DFT results

According to DFT-r2SCAN, Al2Ni3Ti (#164) has a shear modulus μ of 78 GPa and an elastic modulus of 205 GPa.

At the DFT-r2SCAN level, CuBe2GaS4 (I-4) shows a formation energy of -0.95 eV atom⁻¹.

At the r2SCAN, quasi-harmonic to first order level, ordered ZrSn0.125Si0.875 (#2) shows an average linear CTE at 300 K (r2SCAN) of 7.9 10⁻⁶/K, a mean αL (r²SCAN, 300–1000 K) of 8.57 10⁻⁶/K, a thermodynamic Gruneisen parameter γth at T = 300 K from the r2SCAN meta-GGA of 1.61 and an isochoric temperature derivative of pressure at 300 K from r2SCAN of 3.26 MPa/K.

At the DFT-r2SCAN level, PtPrSb (#186) shows a mass density of 10.22 g/cc, an E_hull (compound itself excluded from the hull) of 16 meV per atom and a N(EF) of 0.25 per eV per atom.

At the DFT-r2SCAN level, Ni3PdSi4 (P21/m) shows a shear modulus μ of 81 GPa and an elastic modulus of 211 GPa.

According to DFT-r2SCAN, a (010)-oriented InNb5C2 surface (#71) has a surface energy σ of 2.13 J/m².

At the DFT-r2SCAN level, AlReSi (#129) shows a mass density of 9.89 g/cc and a cohesive energy Ec of 5.79 eV atom⁻¹.

According to r2SCAN+rVV10, Sn2Cd2SbP3 (#5) has a mass density of 5.16 g/cc, an E_hull (compound itself excluded from the hull) of 26 meV per atom and a cohesive energy Ec of 2.98 eV atom⁻¹.

According to DFT-r2SCAN, a (110)-oriented Zn2CdMgTe4 surface (#82) has a surface energy σ of 0.32 J/m².

According to Boltzmann equation in r2SCAN, with Mg's mass set to 96, layered hexagonal MoMgN2 (temperature: 300, mass of: Mg, mass: 96.0) has a relative coherence contribution to the lattice thermal conductivity at 300 K (BTE, r2SCAN, one element's mass changed) of 0.41 %, a four-phonon contribution to the total scattering rate of heat-carrying phonons at 300 K with one element's mass modified (BTE, r2SCAN) of 5.6 %, a phonon MFP at 50% κL accumulation at 300 K from the r2SCAN BTE with the atomic mass of one element modified of 56.7 nm, a lattice thermal conductivity along the a axis at 300 K from the Boltzmann transport equation in r2SCAN with the atomic mass of one element changed of 49.25 W m-1 K-1, a phonon thermal conductivity along the b axis at T = 300 K from r²SCAN Boltzmann transport calculations with the mass of one atomic species modified of 49.25 W m-1 K-1 and a c-axis lattice thermal conductivity at 300 K from the Boltzmann transport equation in r2SCAN with the atomic mass of one element altered of 28.56 W m-1 K-1.

At the DFT-HSE06 level, GaZn2AgSe4 (#121) shows an a-axis lattice thermal conductivity at 300 K (BTE, HSE06) of 3.62 W m-1 K-1, a bb component of the lattice thermal conductivity tensor at 300 K (BTE with HSE06 force constants) of 3.62 W m-1 K-1, a HSE06 lattice thermal conductivity κ_lat in the c direction at 300 K from the phonon Boltzmann equation of 3.54 W m-1 K-1, a mean free path above which phonons carry half of the heat at 300 K (Boltzmann transport, HSE06) of 90.0 nm, a Tr(κL)/3 of the isotope-pure crystal at 300 K from the phonon Boltzmann equation with HSE06 of 3.64 W m-1 K-1 and a relative weight of the four-phonon channel in the scattering of phonons that carry heat, from HSE06-based Boltzmann transport at 300 K of 19.0 %.

At the r2SCAN+rVV10 level, a (120)-oriented AlMg2CuSe4 surface (#31) shows a surface energy σ of 0.56 J/m².

As measured, CdS (P63mc) has a thermal conductivity of 20 W/(m K) (300 K, approximate). According to Boltzmann equation in r2SCAN+rVV10, hexagonal cadmium sulphide has a wave-like tunneling fraction of the lattice thermal conductivity at 300 K from the Boltzmann transport equation with r2SCAN of 0.42 %, a κL,max/κL,min at 300 K (r2SCAN, BTE) of 1.08, a smallest eigenvalue of the κL tensor at 300 K (r2SCAN-BTE) of 10.42 W m-1 K-1, a r2SCAN+vdW average phonon linewidth-to-frequency ratio at 300 K of 0.9 % and a mean κ_lat at T = 300 K obtained by solving the phonon Boltzmann equation with r2SCAN force constants of 10.70 W m-1 K-1.

At the Eliashberg theory (on r2SCAN's linear response, with PBEsol's spin-orbit correction) level, SnSc5Te5 (#12) shows a Sommerfeld coefficient γ (r2SCAN, SOC-corrected where applicable) of 8.65 mJ/(mol K²), a superconducting transition temperature from anisotropic Eliashberg theory in r2SCAN, including any correction for spin-orbit coupling of 0.0 K, a λep (r2SCAN, with any SOC correction) of 0.16, an isotropic Eliashberg Tc (r2SCAN, SOC-corrected where applicable) of 0.0 K, a λep⟨(ħω)²⟩ of 64.7 meV² and a logarithmic moment ω_log of the Eliashberg spectral function at the r2SCAN level, after any spin-orbit correction of 16.4 meV.

At the DFT-r2SCAN level, IrTc (#187) shows a mean atomic volume of 14.1 Å^3/atom.

At the DFT-r2SCAN level, Zn3Mg2SeS4 (#36) shows a bulk modulus of 68 GPa.

According to DFT-r2SCAN, stannite InZn2CuS4 (#121) has a maximum directional lattice thermal conductivity at 300 K from the Boltzmann transport equation with r2SCAN of 13.70 W m-1 K-1.

At the r2SCAN+rVV10 level, a (012)-oriented ordered GeTe0.5S0.5 surface (#6) shows a surface energy σ of 0.40 J/m².

According to DFT-r2SCAN, Sr3VO6 (Cmc21) has a mass density of 4.08 g/cc, an E_hull (compound itself excluded from the hull) of 79 meV per atom and a cohesive energy Ec of 5.58 eV atom⁻¹.

According to r2SCAN+U, V3Mg2O8 (#12) has a highest magnetic moment on any atom of 0.81 Bohr magnetons, a saturation magnetisation μ_0M_s of 0.00 T and an energetic preference for ferromagnetism over the lowest-lying alternative ordering of -30 meV per magnetic atom.

At the DFT-r2SCAN level, CrB-type calcium monosilicide shows a r.m.s. velocity on the Fermi surface of 4.33 10⁵ m/s, a plasma frequency along the a axis of 2.70 eV, a plasma energy along the b direction of 1.93 eV and a ħω_p,c of 3.32 eV.

Measurements on Pd2Sr (Fd-3m) find a volume of 19.77 Å³/atom (diffraction). According to first-order quasi-harmonic phonons in HSE06 (with r2SCAN's k-mesh correction), cubic Laves phase Pd2Sr (#227) has a quasi-harmonic atomic volume at 300 K (HSE06) of 20.75 Å^3/atom and a degree of cancellation of the positive part of the thermal expansion by negative-γ phonon modes at 300 K with the HSE06 hybrid functional of 0.00 %.

At the r2SCANh level, Nb4Ti3BaO17 (#63) shows a computed minimum direct band gap of 3.75 eV, a bandgap calculated with spin–orbit coupling (SOC) of 3.60 eV, a mass density of 4.90 g/cc and an E_hull (compound itself excluded from the hull) of 14 meV per atom.

According to a photodiode's simulation (drift-diffusion, with HSE06's gap and AMSET on r2SCAN's bands), halite (table salt) (remark: for evenly absorbed light, since the calculation absorbs none) has a photocurrent density at saturation of 107.0 A/cm².